Computed values

Task: estimate the r2SCAN+rVV10 result for Hg$_{2}$BeTe$_{3}$ [Imm2].
Answer: V/N 30 A^3/atom

Task: estimate the a search for hops corrected in HSE06 (with a learned potential, which alone relaxed some or all structures) result for Sr2YRuO6 [P21/c] (remark: here with no correction for the supercell's size).
Answer: E$_{m}$(V_O) along the lowest-barrier path (HSE06) 1.12 eV

Task: estimate the r2SCAN result for Fe$_{3}$GaAl$_{2}$ [Pmmm].
Answer: total magnetic moment per atom 0.0 Bohr magnetons per atom

Task: estimate the PBEsol result for CuPSe [Pnma].
Answer: bulk elastic modulus 81 GPa

Task: estimate the r2SCAN result for Mn$_{6}$Fe$_{2}$Co [P2$_{1}$/m].
Answer: highest magnetic moment on any atom 3.57 Bohr magnetons, saturation magnetisation μ_0M_s 0.00 T and Fermi-level spin polarization magnitude 0.00 %

When GaAs (F-43m) is measured, the hole mass is 0.45 m_e (valence band mass).
Task: estimate the r2SCAN+rVV10 result for wurtzite GaAs [P63mc].
Answer: energy separation to the next conduction band at the CBM 0.05 eV, minimum energy spacing between the highest and second-highest valence bands near the band edge 0.00 eV, hole effective mass in the lightest direction 0.46 m₀, largest principal effective mass of holes 0.79 m₀, energy separation between the VBM and the opposite-spin valence band edge 0.00 eV and vertical energy spacing from the valence band edge to the next band below 0.00 eV

Q: What does r2SCAN give for a neutral La monovacancy in lanthanum calcium oxyborate (Ca$_{4}$LaO(BO$_{3}$)$_{3}$) [Cm]?
A: The change in total supercell magnetisation on introducing a vacancy is 1 Bohr magnetons.

Task: estimate the G₀W₀@r2SCAN result for Na$_{2}$BSO$_{4}$F$_{3}$ [P-1].
Answer: calculated smallest vertical QP gap minus fundamental QP gap (G₀W₀ without e–h interaction) 0.08 eV

Task: estimate the r2SCAN result for AuSi$_{7}$O$_{16}$ [C2].
Answer: calculated band-gap energy 0.4 eV

Task: estimate the r2SCAN result for Sr$_{2}$P$_{2}$S$_{6}$ [P2$_{1}$/c].
Answer: bulk elastic modulus 32 GPa

Task: estimate the r2SCAN+U result for Ti$_{2}$VO$_{5}$ [Cc].
Answer: calculated E$_{g}$^dir 0.73 eV

Q: What does derived from HSE06, and from the study of self-trapping (r2SCAN, with the carrier's self-interaction removed), with any spin-orbit correction give for WCdMg2O6 [R3, #146]?
A: The calculated E$_{g}$ (incl. any SOC shift) − small electron polaron level depth is 2.87 eV.

Task: estimate the r2SCAN result for CaIn5O8 [R-3m].
Answer: V/N 14 A^3/atom

Q: What does r2SCAN give for Hf4NbN5 [P-6m2]?
A: The bulk elastic modulus is 285 GPa.

Q: What does band alignment in G0W0 (on r2SCAN's bands) give for ErBiO$_{3}$(110) surface [Ibca] (against: water) (remark: 4f levels left out)?
A: The ionization energy (G0W0) is 5.62 eV, the E$_{vac}$ − E$_{CBM}$ (G_0W_0) is 2.00 eV, the height of the G0W0 conduction band minimum above the proton reduction level at pH 7 is 2.02 eV, the G0W0 driving force for oxygen evolution at pH 7 is 0.37 eV and the lesser of the hydrogen and oxygen evolution margins in neutral water from single-shot GW is 0.37 eV.

Task: estimate the DD-r2SCANH with spin-orbit coupling result for sodium indium tungstate (NaInW$_{2}$O$_{8}$) [P2/c].
Answer: calculated band-gap energy 5.8 eV

Q: What does r2SCAN give for La2Rh2Zn15 [C2/m]?
A: The total magnetic moment per atom is 0.0 Bohr magnetons per atom.

Q: What does LDA give for BaAuGa [P6$_{3}$/mmc]?
A: The elastic shear modulus is 14 GPa and the Young's modulus (Y) is 38 GPa.

Task: estimate the r2SCAN result for Co2InGe [Fm-3m].
Answer: elastic shear modulus 17 GPa and Young's modulus (Y) 50 GPa

Task: estimate the HSE06 result for ordered Hf$_{0.75}$Zr$_{0.25}$O$_{2}$ [P1].
Answer: calculated band-gap energy 5.8 eV

Q: What does r2SCAN give for a single zinc impurity atom in ZrTi$_{5}$C$_{3}$ [C2/m]?
A: The zinc heat of solution is 1.74 eV, the E$_{sol}$(Zn) at the solubility limit is 2.45 eV and the change in crystal volume on incorporating a single zinc impurity is 15.2 Å³.

Task: estimate the a Pourbaix diagram (r2SCAN, with tabulated energies of ions and oxides) result for Ba$_{5}$Ga$_{6}$O$_{14}$ [Cmc2$_{1}$] (pH: 7).
Answer: energy above the Pourbaix hull at pH = 7 and E = 1.23 V 0.34 eV/atom, atomic fraction lost to dissolution or gas evolution at pH 7 and 1.23 V (excluding O and H) 46 % and PBR based on oxygen-containing solid products (pH 7, 1.23 V) 0.4

Task: estimate the r2SCAN result for Nb$_{3}$Mo(321) surface [Pm-3n].
Answer: surface formation energy 2.4 J m-2

Task: estimate the r2SCAN+rVV10 result for KC$_{4}$ON$_{3}$H$_{2}$ [P2$_{1}$/c].
Answer: elastic shear modulus 6 GPa and Young's modulus (Y) 18 GPa

Task: estimate the r2SCAN result for P$_{2}$Te$_{2}$O$_{9}$(010) surface [Cc].
Answer: surface formation energy 0.8 J m-2

Task: estimate the a search for hops corrected in HSE06 (with a learned potential, which alone relaxed some or all structures) result for ZnTa2O6 [Pbcn].
Answer: E$_{m}$(V_O) along the lowest-barrier path (HSE06) 1.47 eV

Task: estimate the r2SCAN result for C15 LaNi2 [Fd-3m].
Answer: bulk elastic modulus 110 GPa

Task: estimate the HSE06 result for PbTi$_{2}$O$_{6}$ [C2/m].
Answer: V/N 12 A^3/atom

Task: estimate the r2SCAN+D4 result for C$_{2}$O [Cmcm].
Answer: total magnetic moment per atom 0.0 Bohr magnetons per atom

Task: estimate the r2SCAN result for Cr7IrN16 [Amm2].
Answer: crystallographic density D$_{x}$ 6.45 g/cm^3, formation energy ΔE$_{cp}$ relative to the most competing phases 361 meV/atom, crystal binding energy relative to isolated atoms 4.65 eV/atom and density of states at the Fermi level 0.32 per eV per atom

Q: What does r2SCAN give for Nb$_{4}$MoSb$_{4}$ [I4/m]?
A: The formation energy per atom is -0.3 eV/atom.

Q: What does r2SCAN give for the (120) surface of Cu2MgSiS4 [Pmn21]?
A: The surface formation energy is 0.3 J m-2.